Compound  Space group  System  experiment  Functional  Remark  Result
MoWB2O8  P-4  1 + 1 superlattice  -  HSE06  doubtful  calculated band gap 0.34 eV
Ba2PtAu  R3m  -  -  r2SCAN  -  energy of formation -0.70 eV/atom
Hf4V  C2/m  -  -  HSE06  doubtful: it includes the strain energy of another functional's geometry  energy of formation 0.01 eV/atom
ScCo3B2  P6/mmm  -  -  RPA@r²SCAN  doubtful: it includes the strain energy of another functional's geometry  energy of formation -0.43 eV/atom
tetragonal CaLaTeSe  P4/mmm  3 + 3 superlattice  -  HSE06  -  density of states within about 0.4 eV of the Fermi level 0.298 states/eV per atom
hexagonal BaSi₂  P6/mmm  -  BaSi2 (Pnma): formation enthalpy -140 kJ/mol (powder, Knudsen effusion vapour pressures)  r2SCAN  -  energy of formation -0.39 eV/atom
YLu  P-3m1  2 + 2 superlattice  -  r²SCAN+SOC  -  energy of formation 0.01 eV/atom
cubic LaYAg₂  Fm3̄m  -  -  HSE06  -  density of states within about 0.4 eV of the Fermi level 0.641 states/eV per atom